CsCl-type ZrRu: theory against experiment

Volume: calculated: DFT (r2SCAN) 17.32 Å³/atom; BEEF-vdW 17.61 Å³/atom; HISS 17.12 Å³/atom; DFT (LDA) 16.51 Å³/atom; BLYP 18.18 Å³/atom; r2SCAN-L 17.49 Å³/atom; PET-OMATPES (a learned potential that was trained on r2SCAN), at its own relaxed structure and not DFT's 17.35 Å³/atom; PBE0 17.17 Å³/atom; DFT (PBEsol) 16.88 Å³/atom; PET-MAD-S 1.6 (machine-learned potential) 17.49 Å³/atom; hybrid DFT (HSE06) 17.14 Å³/atom; DFT (PBE) 17.47 Å³/atom; r2SCAN0 17.18 Å³/atom; revPBE+D3 16.71 Å³/atom | measured: 17.16 Å³/atom (diffraction)
Melting point: calculated: DFT (r2SCAN) 2422 K; DFT (PBEsol) 2301 K | measured: 2403 K
Formation energy: calculated: DFT (PBEsol) -0.639 eV/atom; SCAN -0.819 eV/atom; vdW-DF2 -0.714 eV/atom; optB86b-vdW -0.664 eV/atom; r2SCAN+D3 -0.726 eV/atom; DFT (PBE) -0.652 eV/atom; hybrid DFT (HSE06) -0.893 eV/atom; HSE06+D3 -0.915 eV/atom; BEEF-vdW, with its ensemble's spread -0.679 eV/atom; r2SCAN0 -0.992 eV/atom; BLYP -0.708 eV/atom; optB88-vdW -0.69 eV/atom; PET-OMat-S (machine-learned potential) -0.652 eV/atom; PBE0 -0.925 eV/atom | measured: -137 kJ/mol, or -0.712 eV/atom (formation enthalpy, calorimetry); -150 kJ/mol, or -0.79 eV/atom (formation enthalpy, calorimetry)
Lattice constant a: calculated: B3LYP 3.286 Å; DFT (LDA) 3.203 Å; DFT (PBE) 3.27 Å; r2SCAN0 3.251 Å; DFT (PBEsol) 3.232 Å; r2SCAN-L 3.27 Å; RPBE 3.289 Å; HSEsol 3.225 Å; optB88-vdW 3.266 Å; DFT (r2SCAN) 3.259 Å; HSE06+D3 3.205 Å; r2SCANh 3.255 Å; PBE0 3.25 Å; hybrid DFT (HSE06) 3.249 Å | measured: 3.253 Å (diffraction); 3.25 Å (CsCl type)